LDA predicts that AlBN2 (space group Amm2) (at 1.5 GPa) has a conduction-band effective mass of 0.46 mₑ.

WC gives CdZnGeO4 (space group Imma, #74) a conduction-band effective mass of 0.18 mₑ.

r²SCAN gives silica (space group Cmcm, #63) (+1% biaxial strain in the (100) plane) a conduction-band effective mass of 0.62 mₑ. Measurements on SiO2 (amorphous) find an electron mass of 0.5 m_e (film, tunnelling effective mass, thermally grown thin oxide, Fowler-Nordheim tunnelling).

PBEsol gives hexagonal cadmium telluride (space group P6_3mc, #186) (-0.5% uniaxial strain along [1-100]) a conduction-band effective mass of 0.06 mₑ. When unstrained CdTe (F-43m) is measured, the electron mass is 0.096 m_e.

GFN1-xTB (tight binding) gives SnSi6C7 (space group R3m) (-2% biaxial strain in the (11-20) plane) a conduction-band effective mass of 0.67 mₑ.

LDA gives SnGe5N8 (space group R-3m) a conduction-band effective mass of 0.21 mₑ.

r2SCAN+D3(BJ) gives β-bismuth monoiodide a conduction-band effective mass of 0.20 mₑ. When BiI (C2/m) is measured, the electron mass is 0.15 m_e (2.6e+18 carriers per cm³, in the basal plane, Shubnikov-de Haas cyclotron mass).

r2SCAN+D3(BJ) gives the gallium scandium oxide Ga3ScO6 (space group R32, #155) a conduction-band effective mass of 0.31 mₑ.

PBE predicts that the barium zirconium hafnium oxide Ba3ZrHf2O9 (space group P4/mmm, #123) (-0.5% biaxial strain in the (001) plane) has a conduction-band effective mass of 0.50 mₑ.

r²SCAN predicts that β-lutetium borate (+2% biaxial strain in the (0001) plane) has a conduction-band effective mass of 0.44 mₑ.

PBEsol predicts that ordered Hf0.25Zr0.25Ti0.5S2 (space group Pmm2, #25) has a conduction-band effective mass of 1.23 mₑ.

r²SCAN predicts that the lithium bismuth zirconium oxide LiBiZr2O6 (space group C2/m, #12) (remark: doubtful) has a conduction-band effective mass of 0.86 mₑ.

GLLB-SC predicts that ordered Sc0.25In0.5Ga0.25N (space group Cm, #8) (-1.5% biaxial strain in the (001) plane) has a conduction-band effective mass of 0.18 mₑ.

AM05 predicts that ordered Sn0.75Si0.25O2 (space group Pmmm, #47) has a conduction-band effective mass of 0.19 mₑ.

PBEsol gives CuGaSiO4 (space group I2_12_12_1, #24) (at 3 GPa) a conduction-band effective mass of 0.54 mₑ.

PBE+D3(BJ) predicts that sulfur (space group P3_221, #154) (at 4.5 GPa) has a conduction-band effective mass of 0.82 mₑ.